First-principles data

## Rb₂V₅O₁₀ [P1, No. 1]
r²SCAN+U results
remark: the magnetic order is undecided
largest atom-resolved magnetic moment: 1.38 μB
μ0M: 0.32 T
energetic preference for ferromagnetism over the lowest-lying alternative ordering: 0.0 meV per magnetic atom

## AgCrO₃ [C2/c, No. 15]
r²SCAN+U results
largest atom-resolved magnetic moment: 0.88 μB
μ0M: 0.17 T
energetic preference for ferromagnetism over the lowest-lying alternative ordering: 4 meV per magnetic atom

## Tl2HgSnS4 [I-42m]
r²SCAN results
O₂ mass uptake (step 1): 11.2 %

## marcasite LiO₂ [Pnnm, No. 58]
r²SCANh results
volume: 9 Å^3/atom
lab value: volume 9.61 Å³/atom (diffraction)

## V2WO6 [P42/mnm]
r²SCAN+rVV10 results
D_calc: 6.75 g/cc
signed distance to the hull of all other phases (positive above): -34 meV/atom
cohesive energy per atom: 6.52 eV atom⁻¹
lab value: density 6.64 g/cm³ (trirutile, powder, X-ray density)

## GdCo₂Be₂ [I4/mmm, No. 139]
r²SCAN results
largest atom-resolved magnetic moment: 7.11 μB
μ0M: 0.00 T
abs((N_↑ − N_↓)/(N_↑ + N_↓)) at EF: 0.0 %
energetic preference for ferromagnetism over the lowest-lying alternative ordering: -57 meV per magnetic atom

## BaFe₂SbO₆ [P2₁/m, No. 11]
r²SCAN results
formation energy: -1.9 eV atom⁻¹

## Mg2CoH5 [I4mm], no spin
r²SCAN results
computed Eg: 0.2 eV
lab value: Mg2CoH5 (P4/nmm): band gap 2.0 eV (empty Mg p-states to valence band edge, X-ray absorption and emission)

## AlOCl [Pmmn, No. 59]
vdW-DF-cx results
exfoliation energy normalised by in-plane area: 15.2 meV/Å²

## LaVO₄ [I4₁/a, No. 88], treated as non-magnetic
r²SCAN results
volume: 13 Å^3/atom
lab value: LaVO4 (P21/c): volume 13.91 Å³/atom (diffraction)

## W₂MoReB₄ [Pmm2, No. 25]
r²SCAN results
net spin moment: 0.0 μB/atom

## orthorhombic NaBF₄
the RPA on formation and cohesion (on PBEsol's orbitals) results
cohesive energy E_coh from ACFDT-RPA: 4.57 eV atom⁻¹
formation energy from exact exchange plus RPA correlation (EXX+RPA): -3.08 eV atom⁻¹
lab value: formation enthalpy -1845 kJ/mol (298 K, Kubaschewski's thermochemical tables)

## B₂O₃ [Cmcm, No. 63]
r²SCAN results
D_calc: 2.32 g/cc
signed distance to the hull of all other phases (positive above): 35 meV/atom
cohesive energy per atom: 6.69 eV atom⁻¹
lab value: B2O3 (amorphous): density 1.84 g/cm³ (glass, relative density); B2O3 (phase not stated): cohesive energy 754.43 kcal/mol (single crystal, atomization enthalpy at 298.15 K)

## TiMnFe4Si2 [P4/mmm]
r²SCAN results
net spin moment: 0.0 μB/atom

## WBe3B2 [P6/mmm]
r²SCAN results
volume: 8 Å^3/atom

## BaPb [Cmcm]
r²SCAN results
volume: 42 Å^3/atom

## TiVO3 [R-3]
r²SCAN+U results
D_calc: 4.65 g/cc
signed distance to the hull of all other phases (positive above): -47 meV/atom

## Ga2SnS4 [P3m1]
r²SCAN+rVV10 results
D_calc: 4.11 g/cc
signed distance to the hull of all other phases (positive above): 82 meV/atom
cohesive energy per atom: 3.78 eV atom⁻¹

## Li₂NiF₅ [C2/m, No. 12]
r²SCAN+U results
largest atom-resolved magnetic moment: 0.89 μB
μ0M: 0.00 T
energetic preference for ferromagnetism over the lowest-lying alternative ordering: -77 meV per magnetic atom

## RbPd2F5 [Imma]
r²SCAN linear response, Monte Carlo results
linear-response Néel temperature TN: 47 K

## Ca₂MnTeO₆ [P2₁/c, No. 14]
HSE06 results
formation energy: -2.2 eV atom⁻¹

## BaCa(CO₃)₂ [R3m, No. 160]
r²SCAN+rVV10 results
D_calc: 3.79 g/cc
signed distance to the hull of all other phases (positive above): 60 meV/atom
cohesive energy per atom: 6.13 eV atom⁻¹
lab value: BaCa(CO3)2 (alstonite): density 3.71 g/cm³

## YBiO₂Br₂ [P4mm, No. 99]
r²SCAN+rVV10 results
D_calc: 6.64 g/cc
signed distance to the hull of all other phases (positive above): 4 meV/atom

## LaNi2Zn [Pnma]
PBE results
K0: 78 GPa